{"formula": "Co3MnHf2", "sg": "R-3m", "case": "-1.5% biaxial strain in the (0001) plane", "xc": "DFT (LDA)", "remark": "doubtful", "magnetocrystalline anisotropy per atom (positive favours an easy axis over an easy plane) [meV/atom]": -0.155, "K_MCA (> 0 for an easy axis) [MJ/m³]": -1.977, "μ_orb of the most magnetic element [μB]": -0.006, "strain energy per atom [meV/atom]": 6.525, "average in-plane stress (tensile positive) [GPa]": -5.601}
{"formula": "NbS2", "sg": "R-3m", "xc": "GFN1-xTB (tight binding)", "volume [A^3/atom]": 16}
{"formula": "VPtTe4", "sg": "P2/m", "case": "on the lattice of TaPtTe4", "xc": "rev-vdW-DF2", "magnetic moment per atom [μB/atom]": 0.3}
{"formula": "IrSb", "sg": "Fm-3m", "xc": "DFT (PBEsol)", "enthalpy of formation [eV per atom]": 0.2}
{"formula": "MgSb4Te7", "sg": "P-3m1", "xc": "r2SCAN+rVV10", "a [Å]": 4.286, "c [Å]": 24.09, "crystal density [g/cm3]": 6.084, "nearest-neighbor distance averaged over all atoms [Å]": 3.003}
{"formula": "Ag2InSb", "sg": "P4/mmm", "xc": "PET-OMAD-S (machine-learned potential)", "remark": "doubtful: the cell is unstable against strain in DFT", "C11 [GPa]": 70.17, "C12 [GPa]": 94.64, "C13 [GPa]": 32.91, "C33 [GPa]": 139.0, "C44 [GPa]": -7.59}
{"formula": "SnBi2PtO6", "sg": "R3", "xc": "MACE-MPA-0 (machine-learned potential)", "remark": "without LO-TO splitting", "ω_max(Γ) [cm⁻¹]": 458}
{"formula": "ordered In0.5Ga0.5P", "sg": "P3m1", "case": "-3% biaxial strain in the (0001) plane", "xc": "hybrid DFT (HSE06)", "a [Å]": 3.882, "c [Å]": 20.15, "crystal density [g/cm3]": 4.670, "nearest-neighbor distance averaged over all atoms [Å]": 2.409, "minimum distance from Ga to its nearest neighbors [Å]": 2.356, "first-shell Ga bond distance (max.) [Å]": 2.377}
{"formula": "TiKTe2", "sg": "R3m", "xc": "DFT (PBEsol)", "enthalpy of formation [eV per atom]": -0.8}
{"formula": "Cu2AgAlNi12", "sg": "P-1", "case": "+3% biaxial strain in the (010) plane", "xc": "EAM (force field)", "volume [A^3/atom]": 12}
{"formula": "TlAgRb2F6", "sg": "C2/m", "case": "-2% uniaxial strain along [100]", "xc": "DFT (r2SCAN)", "volume [A^3/atom]": 18}
{"formula": "MgCrO3", "sg": "Cmcm", "xc": "SevenNet-0 (machine-learned potential)", "remark": "without LO-TO splitting", "ω_max(Γ) [cm⁻¹]": 739}
{"formula": "ZnCoRhTa", "sg": "F-43m", "case": "+1.2% biaxial strain in the (110) plane", "xc": "DFT (PBEsol)", "DOS within ~0.2 eV of E_F [states/eV per atom]": 0.731, "Fermi velocity averaged over the Fermi surface [10⁵ m/s]": 2.614, "spin polarization near the Fermi level [%]": 20.56, "maximum local spin moment [μB]": 0.508, "magnetocrystalline anisotropy per atom (positive favours an easy axis over an easy plane) [meV/atom]": -0.007, "K_MCA (> 0 for an easy axis) [MJ/m³]": -0.086}
{"formula": "VRh", "sg": "P4/mmm", "xc": "hybrid DFT (HSE06)", "remark": "doubtful: it includes the strain energy of another functional's geometry", "enthalpy of formation [eV per atom]": -0.5}
{"formula": "NiTe2", "sg": "Pa-3", "case": "on the lattice of PdTe2", "xc": "PET-MAD-S 1.6 (machine-learned potential)", "modulus of rigidity (Hill average) [GPa]": 13.24, "Hill-averaged Young's modulus [GPa]": 35.13, "C11 [GPa]": 40.51, "C12 [GPa]": 30.44, "C44 [GPa]": 24.71, "ν_H": 0.327}
{"formula": "GaAuS2", "sg": "P42/m", "case": "on the lattice of AuAlS2", "xc": "M05-2X", "calculated bandgap [eV]": 6.6}
{"formula": "orthorhombic Cr3C2", "case": "at 1.5 GPa", "xc": "hybrid DFT (HSE06)", "volume [A^3/atom]": 8, "experiment": "Cr3C2 (Pnma) at ambient pressure: volume 8.98 Å³/atom (diffraction)"}
{"formula": "Pd3Pt2Fe3", "sg": "P-4m2", "xc": "DFT (r2SCAN)", "DOS within ~0.2 eV of E_F [states/eV per atom]": 0.675, "spin polarization near the Fermi level [%]": -55.08, "maximum local spin moment [μB]": 3.278}
{"formula": "ordered Ga0.75Al0.25As", "sg": "Cm", "xc": "HSE06@PBE", "calculated lowest direct bandgap [eV]": 1.369, "experiment": "Ga0.75Al0.25As (alloy, F-43m): band gap 1.81 eV (film, 300 K, direct, reflectivity)"}
{"formula": "Ti5B6", "sg": "Cmmm", "xc": "DFT (PBEsol)", "enthalpy of formation [eV per atom]": -1.0}
{"formula": "ZnTi8C4", "sg": "I4/m", "xc": "PET-OMAD-S (machine-learned potential)", "C11 [GPa]": 80.05, "C12 [GPa]": 226.2, "C13 [GPa]": 71.03, "C33 [GPa]": 318.4, "C44 [GPa]": 91.50}
{"formula": "InFe2Mn", "sg": "P4/mmm", "xc": "HISS", "remark": "doubtful: it relaxed to a cell whose proportions differ from the given one's by over 8%", "DOS within ~0.2 eV of E_F [states/eV per atom]": 0.369, "spin polarization near the Fermi level [%]": -38.72, "maximum local spin moment [μB]": 4.245}
{"formula": "RbTlF2", "sg": "Amm2", "xc": "DFT (r2SCAN)", "enthalpy of formation [eV per atom]": -2.4}
{"formula": "HgPb3Se2Te2", "sg": "Cmmm", "case": "-1.2% biaxial strain in the (010) plane", "xc": "SevenNet-l3i5 (machine-learned potential)", "volume [A^3/atom]": 31}